First-principles data

formula, symmetry, system, experiment, theory, theoretical VBM–CBM gap [eV]
orthorhombic silicon phosphide, "Cmc21, no. 36", lattice parameters and atomic positions from r2SCAN+rVV10, band gap = 1.71 eV, G0W0 from r²SCAN, 2.11
2D layered perovskite cesium antimony iodide, -, lattice parameters and atomic positions from r2SCAN+rVV10, band gap = 2.05 eV (layered perovskite), PBE0, 2.43
NaCl-type potassium iodide, -, lattice parameters and atomic positions from r2SCAN+rVV10, band gap = 6.2 eV (rocksalt), G0W0 from r²SCAN, 6.64
Sr-åkermanite (Sr2MgSi2O7), P-421m, -, "optical gap = 7.29 eV (powder, 10 K, host exciton peak in synchrotron VUV excitation spectrum)", B3LYP, 6.57